Simulation summary

Bi3SbS3Te3 in Pm, no. 6 | PET-OMat-S+D3(BJ) (machine-learned potential) | volume 29.0 A^3/atom
Al2BP3 in P3m1, no. 156, at a pressure of 1.5 GPa | PET-OMat-S (machine-learned potential) | volume 17.5 A^3/atom
Sn3InO in Pm-3m, no. 221 | SevenNet-l3i5 (machine-learned potential) | volume 23.3 A^3/atom
VRh3 in R-3m, no. 166 | HSE06 | volume 13.2 A^3/atom; vs experiment: VRh3 (Pm-3m): volume = 13.55 Å³/atom (diffraction)
BaFeO3 in Pm-3m, no. 221, (001) plane strained biaxially by -0.75% | BEEF-vdW | volume 12.5 A^3/atom; vs experiment: unstrained BaFeO3 (R3m): volume = 13.08 Å³/atom (293 K, diffraction)
TaNbMoRh in F-43m, no. 216 | mBEEF | volume 15.9 A^3/atom
Mg3Zr in P-6m2, no. 187 | PBEsol | volume 21.9 A^3/atom
MgHg3SeTe3 in R3m, no. 160, (0001) plane strained biaxially by -1.6% | PBEsol | volume 32.2 A^3/atom
Cd2HgS2Te in Cm | LDA | volume 27.3 A^3/atom
Ta3IrGa5 in P-62m | HSE06 | volume 15.8 A^3/atom
Li2Mg2AlGaO6 in C2, no. 5 | MACE-MPA-0 (machine-learned potential) | volume 8.9 A^3/atom
AuCoPd2As2 in P-4m2, no. 115 | PBEsol | volume 15.4 A^3/atom
InGa2BP4 in R3m, no. 160, (0001) plane strained biaxially by +1% | PET-OMat-S (machine-learned potential) | volume 20.1 A^3/atom
Heusler NbRu2Al, [001] axis strained uniaxially by +1.6% | optB86b-vdW | volume 14.7 A^3/atom; vs experiment: unstrained NbRu2Al (Fm-3m): volume = 14.43 Å³/atom (diffraction)
ordered Hf0.5Ti0.5Se2 in P2/m, no. 10 | vdW-DF2 | volume 26.5 A^3/atom
CaRhSn in P4/nmm, no. 129 | SevenNet-l3i5 (machine-learned potential) | volume 24.0 A^3/atom
Al3PAs2 in P3m1, at 3 GPa | PET-OMAD-S (machine-learned potential) | volume 21.2 A^3/atom
NiSn2 in Fm-3m, no. 225 | SCAN | volume 19.8 A^3/atom
Y2NbVO8 in I-4 | r²SCAN | volume 12.1 A^3/atom
Cs2GeF2Cl4 in I4/mmm, no. 139, at a pressure of 4 GPa | PET-MAD-S 1.6+D3(BJ) (machine-learned potential) | volume 23.0 A^3/atom
Sc2Co3Ga in R-3m, no. 166, at a pressure of 10 GPa | HSE03 | volume 13.1 A^3/atom
ilmenite-type magnesium metagermanate in R-3, no. 148 | r2SCAN+D3(BJ)-ATM | volume 9.6 A^3/atom; vs experiment: volume = 9.67 Å³/atom (diffraction)
LaGa4 in I4/mmm, no. 139 | r2SCAN+D3(BJ) | volume 20.2 A^3/atom
GaNbO4 in C2/m, +3% biaxial strain in the (010) plane | PBEsol | volume 12.9 A^3/atom; vs experiment: unstrained GaNbO4 (C2): volume = 12.59 Å³/atom (diffraction)
InGaAlN3 in P3m1, no. 156, (11-20) plane strained biaxially by -1% | PET-OMat-S (machine-learned potential) | volume 12.6 A^3/atom
Ta3Zr5 in P4/mmm | r2SCAN+D3(BJ)+SOC | volume 20.6 A^3/atom
CuYTe2 in I-42d | r²SCAN | volume 33.2 A^3/atom
BaCu2SnS2Se2 in C2, no. 5 | PET-OMAD-S (machine-learned potential) | volume 24.1 A^3/atom
MgCd2ZnTe4 in R3m, no. 160 | PBEsol | volume 32.4 A^3/atom
Y2Co2RhGe in C2/m, no. 12 | HSE06 | volume 16.2 A^3/atom
ordered Sn0.1Si0.5Ge0.4 in Imm2, no. 44 | HSE06 | volume 22.4 A^3/atom
In5AlP4Sb2 in P3m1, +0.75% uniaxial strain along [1-100] | PBEsol | volume 27.4 A^3/atom